DFT results

| Compound | Space group | System | Method | Remark | Result | measured |
|---|---|---|---|---|---|---|
| Cd3Zn3S5Te | P3m1, no. 156 | - | r²SCAN | - | unit cell dimension a 4.036 angstrom; unit cell dimension c 20.22 angstrom; ρ 4.781 g cm⁻³; average nearest-neighbor distance 2.434 angstrom | - |
| K5H4F | R-3m | +2.4% shear strain between [0001] and [11-20] | GGA-PBEsol | - | calculated smallest valence-to-conduction band gap at the same k-point 3.494 eV | - |
| Zr2Se | Cmcm | - | r²SCAN | - | electronic density of states near the Fermi level (within about 0.4 eV) 0.557 states/eV per atom; ω_max(Γ) of the simulation cell 243.5 cm⁻¹ | - |
| CuAgIn2S2Se2 | P1, no. 1 | - | PET-OMAD-S (machine-learned potential) | - | ΔEf -0.42 eV atom⁻¹ | - |
| Hf2Cr3Mn | R-3m, no. 166 | +3.6% [11-20] uniaxial strain, lateral dimensions fixed | HISS | - | electronic density of states near the Fermi level (within about 0.2 eV) 0.382 states/eV per atom; E(ε) − E(0) 15.03 meV/atom; uniaxial stress σ (positive in tension) 9.584 GPa | - |
| emplectite CuBiS2 | - | -0.8% [001] uniaxial strain | GGA-PBEsol | without LO-TO splitting | maximum zone-center phonon frequency (no LO-TO splitting) 325 cm⁻¹ | - |
| ordered Sr0.25Ca0.75S | P4/mmm, no. 123 | -1.5% [110] uniaxial strain | r2SCAN+D3(BJ) | - | volume per atom 23.6 Å^3/atom | - |
| ScBiO3 | Cc, no. 9 | (001) biaxial strain, ε = +3% | HSE | - | volume per atom 14.4 Å^3/atom | unstrained ScBiO3 (C2): volume 13.73 Å³/atom (diffraction) |